[HSE06] intermetallic LaPd4Sn6 in I-42m, no. 121, (001) surface, 5.0 Å thick layer (remark: doubtful): DOS near E_F (about ±0.2 eV) = 0.391 states/eV per atom
[r2SCAN] intermetallic SrCuBi in P-6m2, no. 187, (11-20) surface, 13.6 Å thick layer: surface formation energy = 0.74 J m-2
[PBEsol] Mg2LaPd in Cmcm, Al substituting for Mg, 1 in 12: DOS near E_F (about ±0.4 eV) = 0.563 states/eV per atom
[PBEsol] intermetallic TiMoCo6 in Pmm2, no. 25, neutral cobalt vacancy (site 3 of 4), 32 atoms/cell: DOS near E_F (about ±0.4 eV) = 1.295 states/eV per atom, spin polarization near the Fermi level = -11.89 %, total spin magnetic moment of the cell = 8.923 μ_B, maximum spin magnetic moment on a single atom = 0.748 μ_B
[BLYP] K2MgC2O6 in R-3m: calculated maximum gap around the Fermi energy = 4.189 eV, calculated ε(lowest unoccupied) − ε(highest occupied) = 4.189 eV
[SCAN+rVV10] Mo3B2 in P4/mbm: DOS near E_F (about ±0.4 eV) = 0.467 states/eV per atom
[PBEsol+DMFT] TiCu2Al in Fm-3m, Ga substituting for Al, 1 in 8: largest long-lived d-shell local moment in the paramagnetic state = 0.154 μ_B, largest instantaneous d-electron local moment = 1.662 μ_B
[r2SCAN] intermetallic Mg2La3In in P4/mmm, no. 123, (110) surface, 5.5 Å thick layer: WF = 3.36 eV
[vdW-DF-C09] lithium thallium chloride Li2TlCl3 in Immm, no. 71: calculated minimum direct band gap = 3.881 eV
[r2SCAN] barium palladium gold germanide Ba2Pd4AuGe3 in P-4m2, no. 115, neutral germanium vacancy (4-fold site), 30 atoms per supercell, pure elements as reference: energy of formation = 0.37 eV
[HSE06] ordered Ga0.5Al0.5Sb in Pmn2_1, no. 31, (100) surface, 4.3 Å thick layer: ⟨d_NN⟩ = 2.609 Å, geometric slab thickness excluding atomic radii = 2.715 Å, shortest interatomic distance = 2.604 Å
[r2SCAN+D3(BJ)-ATM] palladium bromide PdBr3 in C2/m, no. 12: DOS near E_F (about ±0.2 eV) = 0.949 states/eV per atom
[r2SCAN] tantalum selenide Ta5Se2, neutral tantalum vacancy (next to 14 Ta) in a sheet, 28 atoms/cell: DOS near E_F (about ±0.4 eV) = 0.670 states/eV per atom
[r2SCAN] ordered Ba0.5Sr0.5 in P6_3/mmc, no. 194, lanthanum substitutional on barium, 1 out of 18: substitutional energy = 0.61 eV
[HSEsol] intermetallic VCd3Ga3 in R-3m, no. 166: V/N = 18.2 A^3/atom
[HSE12] SrSnS2 in Pmn21, (110) surface, 11.7 Å film: IP = 3.42 eV
[PBEsol] Hf3Co4Si4 in Immm, neutral Co vacancy, 33-atom cell, from the pure elements: energy of formation = 2.08 eV
[HSEsol] intermetallic Ca2Ag3Ga4Al in P-4m2, no. 115: DOS near E_F (about ±0.4 eV) = 0.356 states/eV per atom
[PBEsol] strontium lanthanum aluminum germanide Sr2LaAl2Ge4 in C2/m, no. 12: DOS near E_F (about ±0.4 eV) = 0.386 states/eV per atom, formation energy referenced to the C2/m phases of Sr3Al2Ge4 and La3Al2Ge4 = 33.37 meV/atom
[r2SCAN] zirconium palladium germanide Zr2Pd9Ge in P4/mmm, no. 123, titanium substitutional on zirconium, 1 out of 4: substitutional energy = 0.78 eV
[BEEF-vdW] scandium niobium silicide ScNb2Si2 in P4/mbm, no. 127, (100) surface, 13.7 Å thick layer: DOS near E_F (about ±0.2 eV) = 0.776 states/eV per atom
[HSE06] copper nickel tin antimonide CuNi3Sn2Sb in Cm, no. 8, (010) surface, 6.0 Å thick layer (remark: doubtful: it includes the strain energy of another functional's geometry): surface formation energy = 1.28 J m-2
[B1WC] CdSe in P42/mnm: median optical transition energy = 5.655 eV
[PBEsol] Mg2BiAsO6 in Cmcm, P substituting for O (3-fold site), 4.17% P: calculated maximum gap around the Fermi energy = 1.625 eV, calculated ε(lowest unoccupied) − ε(highest occupied) = 0.516 eV
[PBEsol] intermetallic FeCo2Ga in Fm-3m, no. 225, niobium substitutional on iron, 1 out of 8: total spin magnetic moment of the cell = 36.88 μ_B, maximum spin magnetic moment on a single atom = 2.819 μ_B
[HSE06] intermetallic TiZnIn2 in P4/mmm, no. 123: DOS near E_F (about ±0.4 eV) = 0.277 states/eV per atom, Voigt–Reuss–Hill shear modulus = 52.98 GPa, VRH Young's modulus = 133.5 GPa, elastic tensor component C11 = 168.2 GPa, elastic tensor component C12 = 53.49 GPa, elastic tensor component C13 = 55.72 GPa
[r2SCAN+rVV10] Zr2Pt2S3Se5 in Pm, no. 6: formation energy = -1.05 eV/atom
[r2SCAN+rVV10] CaZnGe in P63/mmc, (11-20) surface, 4.2 Å film (remark: doubtful): DOS near E_F (about ±0.2 eV) = 0.163 states/eV per atom
[PBEsol] intermetallic RhPt4Al5 in P4/m, no. 83, (110) surface, 9.5 Å thick layer: surface formation energy = 1.86 J m-2
[HSE06] rhombohedral La2MnNiO6 in R-3, no. 148, magnesium substitutional on nickel, 1 out of 4: calculated maximum gap around the Fermi energy = 2.640 eV, calculated ε(lowest unoccupied) − ε(highest occupied) = 2.640 eV, total spin magnetic moment of the cell = 18 μ_B, maximum spin magnetic moment on a single atom = 2.861 μ_B [experiment: La2MnNiO6 (P21/c): optical gap = 1.42 eV (assuming direct allowed transitions, at an unstated temperature, from a Tauc plot of absorption, on a polycrystal)]
[BLYP+U] chromium diarsenide (CrAs2) in Cmc2_1, no. 36, (010) surface, 11.3 Å thick layer (remark: doubtful: it includes the strain energy of another functional's geometry): surface formation energy = 0.19 J m-2
[mBEEF] Ta4SeS in Imma (remark: doubtful: it includes the strain energy of another functional's geometry): formation energy = -0.46 eV/atom